First-principles data

| crystal | symmetry | case | theory | remark | result | measured |
|---|---|---|---|---|---|---|
| Ba2InO3F | P4/nmm | -1% biaxial strain in the (001) plane | PBEsol | - | theoretical smallest direct gap 3.026 eV | - |
| rubidium magnesium gold selenide RbMgAuSe2 | Cmme, #67 | in the unit cell of RbMgAuTe2 | HISS+SOC | - | theoretical smallest direct gap 2.973 eV | - |
| Al6P5As | P-4m2, #115 | under uniaxial strain of -1.6% in the [001] direction | RS-DDH | - | theoretical smallest direct gap 2.065 eV | - |
| calcium bismuth oxide Ca2Bi2O7 | C2/m, #12 | - | M05 | - | theoretical smallest direct gap 3.748 eV | - |
| SrScInSnO6 | R3, #146 | - | evGW0@r2SCAN | - | theoretical smallest direct gap 4.649 eV | - |
| Al3B2As5 | Imm2, #44 | biaxially strained by +3% in the (100) plane | PBE0 | - | theoretical smallest direct gap 2.103 eV | - |
| zinc-blende gallium antimonide | - | at 1.5 GPa | HSE06 | - | theoretical smallest direct gap 1.024 eV | GaSb (zinc blende, F-43m) at ambient pressure: band gap = 0.72 eV (300 K, optical absorption) |
| Pb2Bi2STe4 | R3m | - | HSE06 | - | theoretical smallest direct gap 0.556 eV | - |
| SiTe2 | I-42d | -0.8% uniaxial strain along [001] | r2SCANh | - | theoretical smallest direct gap 2.280 eV | - |
| h-gallium telluride | - | - | GW (G₀W₀@r2SCAN) | - | theoretical smallest direct gap 1.663 eV | GaTe (P63/mmc): smallest direct gap = 1.45 eV (film, optical transmission) |
| boron nitride (BN) | Fmm2, #42 | at 1 GPa | non-SCC DFTB+LJ (tight binding) | - | theoretical smallest direct gap 3.839 eV | BN (hexagonal (layered), P63/mmc): smallest direct gap = 6.42 eV (film, 300 K, photocurrent excitation spectroscopy) |
| ordered Cd0.25Hg0.25Zn0.5Se | P-42m, #111 | shear strain of +4.5% between the [110] and [001] directions | PBEsol | - | theoretical smallest direct gap 0.271 eV | - |
| Ac2O3 | P-3m1 | - | DD-r2SCANH | - | theoretical smallest direct gap 6.194 eV | - |
| Cd3ZnTe4 | Pmm2 | - | DD-RSH-CAM | - | theoretical smallest direct gap 1.847 eV | - |
| ordered BeCdSe0.5Te1.5 | Fmm2, #42 | - | MVS | - | theoretical smallest direct gap 2.664 eV | - |
| MgZnK2F6 | Fm-3m | on the lattice of MgZnTl2F6 | LDA | - | theoretical smallest direct gap 5.420 eV | - |
| AuSiAs | R3m, #160 | under uniaxial strain of -3% in the [11-20] direction | DD-RSH-CAM | - | theoretical smallest direct gap 1.808 eV | - |
| scandium(III) telluride (Sc2Te3) | Immm, #71 | - | r2SCAN | - | theoretical smallest direct gap 0.891 eV | - |
| Y2LuAlS6 | R3 | on the lattice of Y2ScAlS6 | TM | doubtful: the cell isn't fully relaxed | theoretical smallest direct gap 2.554 eV | - |
| Cd2SiS4 | I-42m | +3% uniaxial strain along [100] | r2SCANh | - | theoretical smallest direct gap 3.578 eV | - |
| Cs2RbTlCl4 | I4/mmm | +2% uniaxial strain along [001] | r2SCAN | - | theoretical smallest direct gap 4.418 eV | - |
| InAl3N4 | P3m1 | - | HSE06 | - | theoretical smallest direct gap 2.583 eV | - |
| ordered Mo0.75W0.25O3 | P1, #1 | (001)-plane biaxial strain: +3%, cell clamped out of plane | HISS+SOC | - | theoretical smallest direct gap 3.546 eV; energy relative to the unstrained cell 11.87 meV/atom; mean in-plane stress, positive in tension 5.060 GPa | - |
| ordered In0.5Ga0.5As0.5P0.5 | P-4m2, #115 | +1.5% strain along the [001] axis, no transverse cell relaxation | HISS | - | theoretical smallest direct gap 1.544 eV; energy relative to the unstrained cell 2.034 meV/atom; uniaxial stress, positive in tension 1.811 GPa | - |